DFT results

We ran HSE03 on the (110) surface of zinc-blende AlP [F-43m] (9.7 Å film) and found that its computed lowest direct bandgap is 1.837 eV. In the lab, bulk AlP (F-43m) shows a smallest direct gap of 3.62 eV. We ran HSE03 on a sheet of orthorhombic germanium monosulfide [No. 62] (2-layer) and found that its computed lowest direct bandgap is 1.941 eV. Measurements on bulk GeS (Pnma) find a smallest direct gap of 1.59 eV (single crystal, 295 K, photoreflectance). We ran HSE06+D3(BJ) on a sheet of orthorhombic GeAsSe [No. 52] (3-layer) and found that its computed lowest direct bandgap is 2.426 eV. When a (1 0 0) slab of tetragonal ordered Si0.5Ge0.5 [No. 119] (hydrogen-terminated film, 3.9 Å thick) is calculated with GGA-PBEsol, the computed lowest direct bandgap is 1.924 eV. We ran r2SCAN meta-GGA on Ga2AlAs2Sb [I-4m2] and found that its computed lowest direct bandgap is 0.520 eV. When a (11-20) slab of rhombohedral cesium hexafluorobromate [No. 148] (8.0 Å thick) is calculated with GGA-PBE, the computed lowest direct bandgap is 3.975 eV. We ran HSE06@PBE on a (0001) slab of ilmenite-type magnesium metastannate (19.0 Å thick) and found that its computed lowest direct bandgap is 4.403 eV. When a sheet of WMoTe4 [Cm] (3 layers) is calculated with r2SCAN+D3(BJ), the computed lowest direct bandgap is 1.045 eV. We ran LAK on a (0 0 1) slab of tetragonal γ-lithium aluminum oxide (4.7 Å thick) and found that its computed lowest direct bandgap is 4.021 eV. We ran HSE06 hybrid DFT on a sheet of rhombohedral Be2PI [No. 160] (2-layer) and found that its computed lowest direct bandgap is 2.328 eV. When a (11-20) slab of rhombohedral GaTaC2 [No. 160] (8.6 Å thick) is calculated with PBE0@PBE, the computed lowest direct bandgap is 2.126 eV. When a sheet of Ga2TeSe [Cm] (2 layers) is calculated with HSE06@PBE, the computed lowest direct bandgap is 1.945 eV. Measurements on GaTe0.5Se0.5 (alloy, monoclinic, C2/m) find a band gap of 1.8 eV (nanostructure, photoluminescence). We ran DFT-LDA on a sheet of monoclinic indium monoselenide (4-layer) and found that its computed lowest direct bandgap is 1.233 eV. Measurements on bulk InSe (layered) find a smallest direct gap of 1.42 eV (optical). When alpha-Ga2O3 [R-3c] is calculated with GGA-PBE, the computed lowest direct bandgap is 2.445 eV. When it is measured, the smallest direct gap is 5.3 eV (α (corundum)). We ran DFT-LDA on a (11-20) slab of rhombohedral ordered HgS0.5Te0.5 [No. 160] (6.6 Å thick) and found that its computed lowest direct bandgap is 0.689 eV. We ran GGA-PBE on tetragonal LaSi2TaO8 [No. 119] and found that its computed lowest direct bandgap is 3.228 eV. We ran HSE06@PBE on a (110) film of BP (about 10 Å thick, with As for the outermost P) and found that its computed lowest direct bandgap is 2.452 eV. We ran PBE0@PBE on a (11-20) slab of rhombohedral ordered AlP0.5Sb0.5 [No. 160] (16.6 Å thick) and found that its computed lowest direct bandgap is 2.182 eV. When 1T-HfSe2 [P-3m1] is calculated with DFT-LDA (remark: doubtful: the gap is so narrow that the bands may be crossed or inverted), the computed lowest direct bandgap is 1.174 eV. Measurements on it find a smallest direct gap of 2.02 eV (1T, reflectivity). We ran DFT-LDA on a (11-20) slab of trigonal Al3P2As [No. 156] (9.8 Å thick) and found that its computed lowest direct bandgap is 0.995 eV. We ran GGA-PBEsol on the (010) surface of Cu2SnS3 [Cc] (11.4 Å film) (remark: doubtful: the gap is so narrow that the bands may be crossed or inverted) and found that its computed lowest direct bandgap is 0.083 eV. We ran DFT-LDA on a (1 0 0) slab of tetragonal Ga3P2As [No. 119] (3.9 Å thick) and found that its computed lowest direct bandgap is 1.623 eV. When hexagonal HfSiC2 [No. 186] is calculated with HSE06@PBE, the computed lowest direct bandgap is 1.804 eV. When the (111) surface of CaF2 [Fm-3m] (9.2 Å film) is calculated with GGA-PBE, the computed lowest direct bandgap is 7.118 eV. Measurements on bulk CaF2 (Fm-3m) find a smallest direct gap of 12.1 eV (far-UV reflectance). We ran DFT-LDA on monoclinic ordered Hf0.8Ti0.2S2 [No. 12] and found that its computed lowest direct bandgap is 0.392 eV. We ran GGA-PBEsol on a sheet of hexagonal ordered In0.5Ga0.5S [No. 186] (3-layer) and found that its computed lowest direct bandgap is 1.073 eV. We ran GGA-PBEsol on a (0001) film of Al2O3 (about 9 Å thick, with In for the outermost Al) and found that its computed lowest direct bandgap is 2.075 eV. When monoclinic W2MoS4Se2 [No. 8] is calculated with HSE06@PBE, the computed lowest direct bandgap is 1.911 eV. When the (110) surface of zinc-blende HgSe [F-43m] (6.6 Å film) is calculated with PBE+D3(BJ), the computed lowest direct bandgap is 0.717 eV. As measured, bulk HgSe (F-43m) has a band gap of 0.0 eV (zero-gap material). We ran GGA-PBEsol on a (0 1 0) slab of orthorhombic ordered LiTa0.5Nb0.5O3 [No. 38] (9.8 Å thick) and found that its computed lowest direct bandgap is 3.100 eV. We ran BLYP on rock salt yttrium nitride and found that its computed lowest direct bandgap is 0.682 eV. When YN (Fm-3m) is measured, the smallest direct gap is 1.45 eV (powder, optical absorption edge). We ran PBE0@PBE on a sheet of rhombohedral antimony tribromide [No. 148] (3-layer) and found that its computed lowest direct bandgap is 4.202 eV.